Simulation summary

Measurements on Bi2CuO4 (P4/ncc) find an ordered moment of 0.93 μB (for Cu, 1.5 K, neutron powder diffraction). WC predicts that kusachiite (Bi2CuO4) (remark: not the ground state; doubtful: the moment doesn't fit the electron count, so bands are partly filled on this k-mesh) has a maximum spin magnetic moment on a single atom of 0.499 Bohr magnetons.
As measured, Pt (Fm-3m) has a mean surface energy of 2.28 J/m² (at the melting point). DFT (r2SCAN) gives Pt(110) surface (space group I4/mmm, #139) (16.6 Å film) a surface energy of 1.60 J/m².